Computed values

formula  space group  system  functional  remark  result  observed
MoIr$_3$Ni$_2$  No. 12  -  MACE-MPA-0 (machine-learned potential)  -  K$_0$ 294 GPa  -
WSSe  No. 6  +0.75% uniaxial strain along [001]  GFN1-xTB (tight binding)  doubtful: it relaxed to a cell whose proportions differ from the given one's by over 8%  electron effective mass m* 0.75 mₑ  -
HfPtGe  No. 186  -  r2SCAN  -  density of states within about 0.2 eV of the Fermi energy 0.233 states/eV per atom; G$_{Hill}$ 62.72 GPa; VRH Young's modulus 165.7 GPa; total-energy difference E − E_Pnma 6.79 meV atom⁻¹; ν (Hill average) 0.321; v$_L$ (polycrystal) 4.119 km s⁻¹  -
W$_4$Ru$_2$CoCu  No. 38  -2% uniaxial strain along [001]  PBEsol  -  volume 14 Å³/atom  -
SrBiFeTiO$_6$  No. 146  -  PBEsol+SOC  not the ground state  magnetic moment per atom 0.5 Bohr magnetons per atom  -
Lu$_3$ScSb$_4$  No. 221  -3% uniaxial strain along [111]  PBEsol  -  tension-positive uniaxial stress -1.569 GPa  -
La3Cu2Cd4  C2/m  -  HSE12  -  theoretical band gap 0.0 eV  -
CaOF  No. 12  +2.4% biaxial strain in the (001) plane  r2SCAN  -  electron effective mass m* 1.29 mₑ  -
FeNiAl2  P4/mmm  -  r2SCAN  -  volume 12 Å³/atom  -
CH$_3$SiNO  No. 62  +1% biaxial strain in the (001) plane  r²SCAN+D3(BJ)  -  volume 12 Å³/atom  -
TiV$_3$O$_8$  No. 6  -  r2SCAN  -  magnetic moment per atom 0.2 Bohr magnetons per atom  -
K2ScRuO6  Fm-3m  -  PBEsol+DMFT  -  largest screened d-shell local moment in the paramagnetic phase 0.349 μB; largest equal-time local magnetic moment of any d shell 1.732 μB; mass enhancement m*/m 1.185  -
PdPtNi$_4$B$_2$  No. 38  -0.8% biaxial strain in the (001) plane  optB88-vdW  -  theoretical band gap 0.0 eV  -
Zr$_3$Ta$_5$N$_6$  No. 12  -  BEEF-vdW  -  density of states within about 0.4 eV of the Fermi energy 0.463 states/eV per atom  -
MgSe  I-43m  -  G0W0+BSE  -  median energy of optical excitations 6.766 eV  -
Sn$_8$Ge$_3$Pb$_5$  No. 6  -  r2SCAN  -  volume 35 Å³/atom  -
Fe$_7$Co$_5$PtNi  No. 99  -  PBEsol  -  magnetic moment per atom 2.0 Bohr magnetons per atom  -
In$_5$GaTe$_8$  No. 82  at 2 GPa  r2SCAN  -  volume 31 Å³/atom  -
KB$_2$AsO$_6$  No. 148  on the lattice of KB2SbO6  r2SCAN  -  elastic stiffness c33 39.41 GPa; elastic stiffness c44 17.83 GPa; ν (Hill average) 0.164  -
Cu3SbS4  P-43m  -  revTPSS  -  ΔE$_f$ 0.1 eV per atom  Cu3SbS4 (I-42m): formation enthalpy -248 kJ/mol (powder, 298 K, EMF)
Li2MnSnSe4  I-4  -1.5% biaxial strain in the (110) plane  HSE06  -  theoretical band gap 2.6 eV  unstrained Li2MnSnSe4 (orthorhombic): band gap 2.03 eV
Cd$_3$Pb$_5$O$_8$  No. 8  on the lattice of Sr3Pb5O8  HSE06  -  average nearest-neighbor distance 2.185 Å; mean distance between the cadmium site and the 6 closest atoms 2.608 Å  -
In$_7$NP$_3$As$_3$  No. 160  -  SevenNet-0 (machine-learned potential)  -  softest optical mode frequency at q = 0 (negative if unstable) 18.93 cm^-1  -
V4W  I4/m  -  WC  -  volume 14 Å³/atom  -